{"compound": "orthorhombic In₂GaP₂As", "space_group": "Immm, orthorhombic", "system": "pressure: 20 GPa", "method": "HSE06 hybrid DFT", "calculated Eg [eV]": 0.00}
{"compound": "orthorhombic Ca₄RhIn₃", "space_group": "Pmm2, orthorhombic", "method": "r²SCAN-L", "calculated Eg [eV]": 0.00}
{"compound": "monoclinic Y₄H₁₁F", "space_group": "Cm, monoclinic", "method": "N12-SX", "calculated Eg [eV]": 0.93}
{"compound": "cubic In₂Te₃", "space_group": "F4̄3m, cubic", "method": "vdW-DF-C09", "calculated Eg [eV]": 0.00, "experiment": "In2Te3 (α, F-43m): band gap 1.2 eV (0 K)"}
{"compound": "monoclinic Ga₄NP₂As", "space_group": "Cm, monoclinic", "system": "uniaxial strain ∥ [001]: -3%", "method": "HSE06 hybrid DFT", "calculated Eg [eV]": 0.65}
{"compound": "TiNi6Si", "space_group": "P4/mmm", "method": "HSE06 hybrid DFT", "calculated Eg [eV]": 0.00}
{"compound": "α-AgGaO₂", "space_group": "R3̄m, rhombohedral", "method": "DD-r²SCANH", "calculated Eg [eV]": 2.33, "experiment": "band gap 2.38 eV (α, delafossite)"}
{"compound": "hexagonal N", "space_group": "P6₃/mmc, hexagonal", "system": "pressure: 1 GPa", "method": "HSE06+D3", "calculated Eg [eV]": 8.84, "experiment": "N2 (Pa-3): optical gap 8.5 eV (film, 6 K, VUV absorption)"}